DFT results

Mo8 Nb1 Ta1 W2 in No. 2 by PET-OMAD-S (machine-learned potential) => shear modulus (Hill average) 91.87 GPa, Young's modulus (Hill average) 245.6 GPa, highest zone-centre vibration of the computed cell 261.2 cm⁻¹, energy of mixing from NbWMo4 and TaWMo4 in the C2/m structure 0.434 meV/atom, Poisson's ratio (Hill average) 0.337, longitudinal speed of sound in a polycrystal 5.486 km/s
C1 N1 Nb2 Ru2 in No. 6 by DFT-PBEsol => volume 12.1 Å³/atom
Sc2TiRh3 in P4/mmm by DFT-r2SCAN => resistivity from phonons at 300 K (in the basal plane) 34.99 μΩ cm, resistivity from phonons at 300 K (along c) 21.82 μΩ cm, electron-phonon coupling constant λ 0.577, electrons' mean free path at 300 K 5.210 nm
Sn2PbSi in I-42d, +2% uniaxial strain along [110], other dimensions held by OFR2 => density of states within about 0.2 eV of the Fermi level 0.075 states/eV per atom
Se3 Si1 Tl2 in No. 2 by SG4 (remark: doubtful: it includes the strain energy of another functional's geometry) => formation energy -0.41 eV/atom
Au1 Co1 S2 in No. 166 by RPA@r²SCAN => formation energy -0.43 eV/atom
L12-ordered Ni3Co by DFT-HSE06 => density of states within about 0.4 eV of the Fermi level 0.376 states/eV per atom, spin polarisation near the Fermi level -41.49 %, largest spin moment on one atom 2.151 μB; vs experiment: Ni3Co (alloy, Fm-3m): ordered moment 1.9 μB (for Co, neutron diffuse scattering)
Zr2Ni2Sn in Cmmm, +1.5% biaxial strain in the (010) plane by DFT-r2SCAN (remark: without LO-TO splitting) => highest zone-center phonon frequency 243 cm-1
Sr3Sc2O5S in P4/mmm, +0.75% biaxial strain in the (001) plane by DFT-PBEsol => lowest optical phonon at the zone centre (negative if imaginary) -28.44 cm⁻¹, mean electronic relative permittivity 4.660, long-wavelength refractive index (mean over directions) 2.159, birefringence (extraordinary less ordinary index) -0.012
Cd1 S4 Se2 Zn5 in No. 156, +6.75% shear strain between [0001] and [11-20] by DFT-r2SCAN => static dielectric constant 9.1
Ba2 H2 S1 in No. 164, at 8 GPa by DFT-PBEsol (remark: without LO-TO splitting) => highest zone-center phonon frequency 862 cm-1
Cu1 Pd2 Pt1 in No. 65 by EAM (force field) => lowest optical phonon at the zone centre (negative if imaginary) 73.26 cm⁻¹
Hg1 Sc2 Se4 in No. 111 by DFT-HSE06 => calculated band gap 1.89 eV
CdHgZn2S4 in Cm, at 6 GPa by DFT-r2SCAN => volume 20.8 Å³/atom
Cu1 P2 Y1 in No. 119 by DFT-r2SCAN => resistivity from phonons at 300 K (in the basal plane) 87.23 μΩ cm, resistivity from phonons at 300 K (along c) 86.62 μΩ cm, electron-phonon coupling constant λ 0.814, electrons' mean free path at 300 K 3.580 nm
C2 Ca1 in No. 136 by rSCAN => calculated band gap 2.21 eV
Li2 Mg1 Pb1 Se4 in No. 82 by SevenNet-l3i5 (machine-learned potential) => volume 27.6 Å³/atom
Ge2 Pb1 Si7 in No. 160 by DFT-r2SCAN => formation energy 0.14 eV/atom
Pb1 S1 Se1 Sn1 in No. 166, -1% biaxial strain in the (0001) plane by PET-MAD-S 1.6 (machine-learned potential) (remark: without LO-TO splitting) => highest zone-center phonon frequency 222 cm-1
Pt3 Ru5 in No. 187 by PET-OMAD-S (machine-learned potential) => bulk modulus 298 GPa
K1 O6 Sc1 Zr2 in No. 44 by DFT-PBEsol => lowest optical phonon at the zone centre (negative if imaginary) -63.15 cm⁻¹, mean electronic relative permittivity 4.846, long-wavelength refractive index (mean over directions) 2.201
Al2 Lu1 O6 Sc1 in No. 146 by DFT-PBEsol => formation energy -3.32 eV/atom
LiInTe2 in P-3m1 by MACE-MPA-0 (machine-learned potential) => shear modulus (Hill average) 11.77 GPa, Young's modulus (Hill average) 31.37 GPa, elastic constant C11 53.55 GPa, elastic constant C12 29.98 GPa, elastic constant C13 18.82 GPa, elastic constant C33 43.46 GPa
Au5 V1 in No. 10, +0.75% biaxial strain in the (001) plane by DFT-r2SCAN => net magnetic moment 0.00 μB/atom
Hg2Te2Se3S in Cm, +1.5% biaxial strain in the (001) plane by rVV10 => energy relative to the unstrained cell 3.436 meV/atom, mean in-plane stress, positive in tension 1.264 GPa
Al2 C1 Y6 in No. 225 by DFT-PBEsol => longitudinal speed of sound in a polycrystal 5.225 km/s, transverse speed of sound in a polycrystal 3.171 km/s, elastic Debye temperature 359.2 K
F6 Sr1 Zr1 in No. 149 by DFT-PBEsol => calculated smallest direct gap 7.207 eV
Br6 Cs2 W1 in No. 225 by DFT-r2SCAN (remark: doubtful: a missing or small moment may come from starting with too little spin, or none) => density of states within about 0.2 eV of the Fermi level 1.374 states/eV per atom
CaMgAl in Imma by DFT-r2SCAN => phonon-limited resistivity at 300 K 15.0 μΩ cm
MgCd2S2Se in I-4m2 by DFT-HSE06 => calculated smallest direct gap 2.438 eV
Si2 Ta3 Zr1 in No. 42 by PET-OMat-S (machine-learned potential) (remark: without LO-TO splitting) => highest zone-center phonon frequency 400 cm-1
ZnS in P63mc, +3% biaxial strain in the (0001) plane by DFT-r2SCAN => lattice constant a 3.925 Å, lattice constant c 48.92 Å, density 3.967 g/cm³, mean distance to the nearest neighbour 2.341 Å, shortest distance from Zn to its first shell of neighbours 2.340 Å, longest distance from Zn to its first shell of neighbours 2.379 Å; vs experiment: unstrained ZnS (16-layer polytype, P63mc): a = 3.82, c = 50.08 Å (diffraction); unstrained ZnS (phase not stated): density 4 g/cm³